Calculated properties

Crystal & Symmetry & Method & Volume [Å³ per atom] & experiment \\
\hline
SnZnSi2O6 & C2/c & r²SCAN & 13.3 & - \\
gadolinium nitride & Fm-3m & SevenNet-l3i5 (machine-learned potential) & 15.5 & volume 15.62 Å³/atom (diffraction) \\
Na2AgIn3S6 & C2/m & GGA-PBEsol & 20.1 & - \\
Ta3CN2 & Amm2 & GGA-PBE & 11.8 & - \\